With r²SCAN, we obtain for TiCo2Ge (I4/mmm) a near-Fermi-level density of states (DOS, window half-width ≈ 0.4 eV) of 0.214 states/eV per atom, a near-E_F spin polarization of 93.36 % and a maximum atom-resolved spin moment of 1.187 μ_B. With MACE-MPA-0 (machine-learned potential), we obtain for AgCNS (Pnnm) (remark: without LO-TO splitting) a top zone-centre optical mode of 2146 cm⁻¹. As measured, AgCNS (C2/c) has a highest zone-centre phonon of 2150 cm⁻¹ (powder, Raman). With r2SCAN+rVV10+SOC, we obtain for double perovskite Ba₂CdO₆W a volume per atom of 14.4 Å³/atom. Calculations on Ba2SrCaTe4 (I4/mmm) with PBEsol yield a polycrystalline longitudinal elastic wave velocity v_l of 3.495 km/s, a S-wave velocity of the polycrystalline material of 1.989 km/s and a Debye characteristic temperature from elastic data of 195.6 K. Calculations on Ag₄SnSb (silver tin antimonide) (P4/mmm, no. 123) (biaxially strained by +0.5% in the (110) plane) with AM05 yield a near-Fermi-level density of states (DOS, window half-width ≈ 0.2 eV) of 0.320 states/eV per atom, a strain energy E_s of 0.350 meV per atom and an average of the two in-plane principal stresses (tension taken as positive) of 0.669 GPa. Calculations on Ge2Sn4Se5Te (P3m1) (-1.5% biaxial strain in the (11-20) plane) with N12 (remark: without LO-TO splitting) yield a top zone-centre optical mode of 174 cm⁻¹. Calculations on RhNiAl₂ intermetallic (Fm3̄m, no. 225) with RPA@r2SCAN yield a ΔH_f of -0.79 eV per atom. With PET-OMAD-S+D3(BJ) (machine-learned potential), we obtain for SrCaBi₄O₈ (strontium calcium bismuth oxide) (Cm, no. 8) (biaxially strained by +2.4% in the (100) plane) a lowest ω_opt(Γ) (< 0 if imaginary) of 29.33 cm⁻¹. Calculations on Mg₂CoSn intermetallic (P6₃/mmc, no. 194) with r2SCAN+rVV10 yield a near-Fermi-level density of states (DOS, window half-width ≈ 0.2 eV) of 0.549 states/eV per atom. With PBEsol, we obtain for TiWCu intermetallic (P4/nmm, no. 129) (biaxially strained by +2.4% in the (110) plane) an electron-phonon coupling strength λ of 0.266 and an electron mean free path at 300 K of 9.271 nm. Calculations on ZnGa₂SnN₄ (zinc gallium tin nitride) (Pmm2, no. 25) with PBEsol yield a lowest ω_opt(Γ) (< 0 if imaginary) of 113.1 cm⁻¹, an average κ_L at 300 K of 54.72 W/m-K and an average κ_L at 300 K (isotopically pure) of 61.46 W/m-K. With vdW-DF3-opt2, we obtain for GeP2 (Pa-3) (at 16 GPa) a near-Fermi-level density of states (DOS, window half-width ≈ 0.4 eV) of 0.189 states/eV per atom.